First-principles data

ZnGaPS in No. 160 by G0W0 from r2SCAN → calculated G0W0 band gap 3.02 eV
LiNO2·H2O in No. 14 by G0W0 from r2SCAN → calculated G0W0 band gap 7.47 eV
Zn3Te2Se in No. 9 by G0W0 from r2SCAN → calculated G0W0 band gap 2.48 eV
B3 beryllium telluride by G0W0 from r2SCAN → calculated G0W0 band gap 3.23 eV [observed: band gap 2.7 eV (zincblende)]
Rb2PbO2 in No. 2 by G0W0 from r2SCAN → calculated G0W0 band gap 3.49 eV
Ca2Mg(CO3)3 in P-3c1 by G0W0 from r2SCAN → calculated G0W0 band gap 8.82 eV
AgGaTe2 in I-42d by G0W0 from r2SCAN → calculated G0W0 band gap 1.28 eV [observed: band gap 1.32 eV (chalcopyrite, 298 K, direct)]
orthorhombic barium disilicate by G0W0 from r2SCAN → calculated G0W0 band gap 8.06 eV
Ca3Al3N5 in No. 2 by G0W0 from r2SCAN → calculated G0W0 band gap 4.34 eV
calcium orthogermanate in No. 62 by G0W0 from r2SCAN → calculated G0W0 band gap 6.49 eV
ordered Mg0.5Cd0.5SiP2 in No. 82 by G0W0 from r2SCAN → calculated G0W0 band gap 2.34 eV
fresnoite (Ba2TiSi2O8) by G0W0 from r2SCAN → calculated G0W0 band gap 7.07 eV